[LDA] Sr4O3F2 (space group C2/m, #12), (010) surface plane, 7.2-Å-thick slab: theoretical minimum direct energy gap = 2.288 eV
[PBEsol] MnCo3Ga2 (space group P-3m1), neutral Co vacancy (next to 4 Ga and 4 Mn), 36-atom cell, from the pure elements: formation enthalpy = 1.0 eV
[r²SCAN+D3(BJ)] Sr2LuNbO6 (space group P21/c): theoretical E_gap = 3.6 eV
[PET-MAD-S 1.6+D3(BJ) (machine-learned potential)] ZrHfSSe3 (space group Cm, #8), free-standing 2D crystal, 3 ML: energy of cleavage = 0.3 J/m2
[r2SCAN] Cu3NiCo3 (space group Imm2, #44), (010) surface plane, 5.2-Å-thick slab: electron work function = 4.5 eV
[r²SCAN+rVV10] Zn2MgO3 (space group Amm2, #38), substitutional aluminum on the zinc site (site 3 of 4), on 1 of 8 sublattice sites: substitutional energy = -2.1 eV
[DD-r²SCANH] MnMgF4 (space group P21/c, #14): theoretical largest spacing between adjacent energy levels near the Fermi level = 8.947 eV, theoretical energy separation between the highest filled and lowest empty states = 8.947 eV, maximum spin magnetic moment on a single atom = 4.506 μ_B
[v2-sregTM] chalcopyrite InCuSe2 (space group I-42d, #122), substitutional arsenic on the indium site, 25% As-doped: theoretical largest spacing between adjacent energy levels near the Fermi level = 0.223 eV, theoretical energy separation between the highest filled and lowest empty states = 0.223 eV; vs lab value: undoped InCuSe2 (chalcopyrite, I-42d): band gap 1.04 eV (single crystal, 300 K, spectroscopic ellipsometry)